DFT results

ilmenite-type lithium metaarsenate (No. 148) by HSE06, of the electrons alone, at long wavelengths => birefringence 0.188, refr. index 1.786
Be4CdTe5 (No. 119) by r²SCAN, from the elastic constants => longitudinal sound velocity vl (polycrystalline average) 4.32 km s⁻¹, S-wave velocity VS of the polycrystalline aggregate 2.49 km s⁻¹, ΘD (elastic) 280 K
AsS2Sb2 (No. 12) by AMSET (on r²SCAN's bands) => electron mobility (μe) in the PD 138.3 cm² V⁻¹ s⁻¹, photodiode hole mobility μh 67.8 cm² V⁻¹ s⁻¹
cubic Laves phase dysprosium dialuminide by DFT-PBEsol => resistivity of a square wire of width 8 nm at room temperature 69.4 uOhm cm
AsGePZn (No. 9), temperature: 600, bands: hse06, carriers: electrons, doping: 19 by phonons at Γ and the response to a field (r²SCAN) => static permittivity entered in the AMSET transport calculation 13.4, effective PO phonon energy ħω_PO 39 meV
Nb5Ge3 (P63/mcm) by r²SCAN+rVV10, with independent particles => film k at 193 nm 2.34, film RI at 193 nm 2.13, thickness giving an optical density (OD) of 3 at a wavelength of 193 nm 45 nm
trirutile magnesium antimonate by Boltzmann equation in r²SCAN => proportion of κL due to wave-like phonon tunnelling at room temperature (Boltzmann equation, r2SCAN) 1.03 %, anisotropy factor κ_lat(max)/κ_lat(min) at room temperature from the BTE with the r2SCAN meta-GGA 1.20, lattice thermal conductivity along the least conductive direction at room temperature (BTE, r2SCAN) 27.52 W m-1 K-1, average phonon broadening relative to mode frequency at room temperature from the BTE with the r2SCAN functional 0.71 %, r²SCAN-calculated mean κph at room temperature 29.33 W m-1 K-1
Ag3La2Zn (No. 8) by DFT-r2SCAN => electron-phonon resistivity at 300 K 54.4 uOhm cm
AuTe3Y4 (No. 65) by r²SCAN+rVV10 => phonon mean free path at 50% cumulative lattice thermal conductivity at room temperature (BTE, r2SCAN) 24.6 nm, four-phonon (4ph) share of scattering among the phonons responsible for heat transport at room temperature from the Peierls–Boltzmann equation in r2SCAN 11.2 %, isotope effect P = κ_pure/κ_nat − 1 on the lattice thermal conductivity at room temperature in vdW-corrected r2SCAN 1.77 %
Cu2CdSiTe2S2 (Fmm2) by r²SCAN+rVV10 => theoretical band gap 0.64 eV
barium tellurate (BaTeO4) (No. 60) by DFT-r2SCAN => average volume per atom 17.2 Å^3/atom; vs experimental value: BaTeO4 (P21/c): volume 16.71 Å³/atom (295 K, diffraction)
Ba3Mo2O7 (No. 139) by r²SCAN0 => theoretical band gap 2.60 eV
SrCu(AsO4)F (P212121) by Boltzmann equation in r²SCAN+U => mean fractional phonon linewidth ⟨Γ/ω⟩ at room temperature from r²SCAN+U 9.3 %
copper nitride (Cu3N) (No. 221) by DFT-r2SCAN => enthalpy of formation 0.24 eV atom⁻¹; vs experimental value: formation enthalpy 17.8 kcal/mol (298 K)
InNb2O6 (C2/m) by DFT-r2SCAN => transparency bandwidth above the lowest plasmon energy 2.70 eV, width of the photon-energy range with indefinite permittivity 0.22 eV, C* (CIE L*C*h) 22, L* 33, a* value 20, yellowness (b*) -9
(100) O12Ti3W2 surface (No. 60) by DFT-r2SCAN => surface energy γ 0.67 J/m2